crystal & space group & system & theory & remark & result & measured \\
\hline
NpTa2O6 & P4/mmm & - & r2SCAN & the magnetic order is undecided & magnetic moment 0.42 μB/atom & - \\
Li4CrN3 & Ibca & - & r2SCAN & - & largest atomic moment 0.86 μB; magnetisation 0.16 T; lead of parallel spins over the best other order 8 meV per magnetic atom & - \\
KCrP2S7 & C2 & - & r2SCAN & - & largest atomic moment 2.72 μB; magnetisation 0.00 T; lead of parallel spins over the best other order -6 meV per magnetic atom & - \\
PaBeGe & P4/nmm & - & r2SCAN & the magnetic order is undecided & magnetic moment 0.00 μB/atom & - \\
BaRh2Zn2B & P4/mmm & - & r2SCAN & - & bulk modulus 83 GPa & - \\
Mg5CdS6 & Cm & - & r2SCANh & - & volume 23.0 Å³/atom & - \\
MgCoGe & P4/nmm & spin-paired calculation & r2SCAN & - & formation energy -0.21 eV/atom & - \\
TlSeO4 & R32 & - & HSE06 & - & volume 17.2 Å³/atom & - \\
rhombohedral BaBiO3 & - & - & r2SCAN+rVV10 & - & volume 16.4 Å³/atom & volume = 16.52 Å³/atom (diffraction) \\
Rh4Ge3Sb6Te3 & R3 & - & r2SCAN & - & volume 23.9 Å³/atom & - \\
Sr2RhH5 & P4/nmm & - & HSE06 & - & computed least direct gap 1.27 eV & - \\
MnCoIrSi & P21/m & - & r2SCAN & - & density 11.21 g/cm³; energy above competing phases 39 meV/atom; cohesive energy 5.46 eV/atom; states at Fermi level 0.26 per eV per atom & - \\